DFT results

Within r2SCAN, Ba3Mg3In2Ga (P-62m, No. 189) ((11-20)-plane biaxial strain: +2%) is found to have a theoretical VBM–CBM gap of 0.0 eV. LaAlP2O6 (R-3m, No. 166) (at 5 gigapascals) was studied in GW (G0W0@HSE06), where its theoretical VBM–CBM gap equals 5.2 eV. InSb (C2/m, No. 12) was studied in HSE06, where its theoretical VBM–CBM gap equals 0.0 eV. In experiments on InSb (zincblende, F-43m), the band gap is 0.18 eV (298 K). MoAu3Te4 (P-43m, No. 215) was studied in HSE06, where its theoretical VBM–CBM gap equals 0.0 eV. RhTeCl (C2/m, No. 12) was studied in GW (G0W0@HSE06), where its theoretical VBM–CBM gap equals 1.8 eV. Measurements on it find a band gap of 0.7 eV (295 K, transmission EELS excitation onset). Within v2-sregTM, MnB4 (Immm) (+4.5% shear strain between [001] and [100]) is found to have a theoretical VBM–CBM gap of 0.0 eV. Within HSE06, IrGa (P21/c, No. 14) is found to have a theoretical VBM–CBM gap of 0.0 eV. Fe4Co4SiGe3 (P-1) was studied in HSE06, where its theoretical VBM–CBM gap equals 0.0 eV. Within LDA, beta-InSe (P63/mmc) is found to have a theoretical VBM–CBM gap of 0.2 eV. In experiments on it, the band gap is 1.34 eV (as the energy of the lowest free exciton, at 17 K, by optical absorption, on a single crystal). In2GaSb3 (C2/c) was studied in r2SCAN, where its theoretical VBM–CBM gap equals 0.0 eV. PbGe3Te4 (R3m, No. 160) (at 3 gigapascals) was studied in PBEsol0, where its theoretical VBM–CBM gap equals 1.5 eV. Within HSE12, Zr27O49 (P3m1, No. 156) ((11-20)-plane biaxial strain: +0.8%) is found to have a theoretical VBM–CBM gap of 0.7 eV. Pb7S3SeTe3 (R3m) was studied in HSE06, where its theoretical VBM–CBM gap equals 0.7 eV. Within r²SCAN+SOC, RuC (Immm, No. 71) is found to have a theoretical VBM–CBM gap of 0.0 eV. Fe5PtZnNi3 (P4mm) was studied in PBEsol, where its theoretical VBM–CBM gap equals 0.0 eV. Within WC, LiGaMn2O6 (R3, No. 146) (AFM, alternating (0001) planes) is found to have a theoretical VBM–CBM gap of 1.0 eV.